Computed values

At the PBE+D3(BJ) level, a sheet of Fe2SeTe (space group P4/nmm) (1 layer) shows a mean distance to the closest neighbouring atom of 2.439 Å, a vertical height h between the lowest and highest atoms of 3.483 Å and a length of lattice vector a of 3.532 Å.
At the PET-MAD-S 1.6 (machine-learned potential) level, HfZr2CN2 (space group Immm) shows a formation energy from the elements of -1.73 eV/atom.
According to PBEsol+D3, bismuth selenide (100) (space group Pnma) (5.8 Å thin film) (remark: doubtful: it includes the strain energy of another functional's geometry) has an E_surf of 0.35 J m-2.
At the PBEsol level, Li2Sn5 (100) (space group P4/mbm) (15.3 Å thin film) shows a work function of 3.79 eV.
According to PBE+D3(BJ), ScSbSeTe2 (space group Cm) has a length of lattice vector a of 13.80 Å, a cell length b of 3.895 Å and a cell length c of 9.909 Å.
At the LDA level, a slab cut parallel to the (110) plane of nickel monoaluminide (thickness ~14 Å, Fe replacing the outermost Al atoms) shows an average DOS within approximately ±0.2 eV of the Fermi level of 0.706 states/eV per atom, a spin polarisation of the electronic states near the Fermi level of -39.50 % and a maximum local spin moment of 2.857 μ_B.
According to PBEsol, substitutional Co on the Ag site (CoAg) in RbAgO (space group I4/mmm) (1/12 substitution) (remark: doubtful) has a total magnetic moment per cell of 2 μ_B.
At the PET-OMat-S+D3(BJ) (machine-learned potential) level, HfZrS3Se (space group Cm) shows a lowest zone-centre optic mode frequency (negative when imaginary) of 60.88 cm^-1.
At the PBE level, bismuth oxytelluride (100) (space group I4/mmm) (7.9 Å thin film) (remark: doubtful: it includes the strain energy of another functional's geometry) shows an E_surf of 0.63 J m-2.
According to LAK, the (001) surface of Ag2CO3 (space group P21/m) (5.0 Å film) has an ionization potential of 6.08 eV.
In experiments on ZrNCl (R-3m), a = 3.605, c = 27.672 Å (single crystal, single-crystal X-ray diffraction). At the PBE+D3(BJ) level, zirconium nitride chloride (space group R-3m) shows a length of lattice vector a of 3.602 Å and a cell length c of 27.53 Å.
According to r2SCAN, ordered In0.375Ga0.625As (space group Amm2) (remark: doubtful: it includes the strain energy of another functional's geometry) has a formation energy from the elements of -0.41 eV/atom.
At the LDA level, K4SnSiO6 (space group P21/m) shows an average electron effective mass of 0.45 mₑ.
At the r2SCAN level, the (11-20) surface of In2Ga2AlSb5 (space group R3m) (6.8 Å film) shows a calculated band gap of 0.36 eV.
According to PBEsol, substitutional In on the Sn site (InSn) in a sheet of tin monoxide (25% In-doped) has a work function of 4.64 eV.
At the r2SCAN level, BaSnGe2 (001) (space group Cmcm) (10.4 Å thin film) shows a DOS at the Fermi level of 0.156 states/eV per atom.